Computed values

Ni (Fm-3m) by MACE-MPA-0 (machine-learned potential) -> atomic volume 11 Å³ per atom [experimental value: volume = 10.94 Å³/atom (diffraction)]
ZrSnS₃Te (P2), 2/2 superlattice by PBE -> atomic volume 34 Å³ per atom
ordered Al₀.₅Ga₀.₅N (P3m1), 1/1 superlattice by RPBE -> atomic volume 12 Å³ per atom
HfZrCr₂C₂N₂ (P3m1), 2/2 superlattice by MACE-MPA-0 (machine-learned potential) -> atomic volume 11 Å³ per atom
tungsten sulfoselenide (WSeS) (P6̄m2), 2/2 superlattice by PBE+D3(BJ) -> atomic volume 19 Å³ per atom
Li₄ZnFeO₄ (P3̄m1), 1/1 superlattice by PBEsol -> atomic volume 9 Å³ per atom
CoNiB2 (Amm2) by PBE -> atomic volume 8 Å³ per atom
HfZrSeTe3 (P3m1), 1 + 1 superlattice by PBE+D3(BJ) -> atomic volume 27 Å³ per atom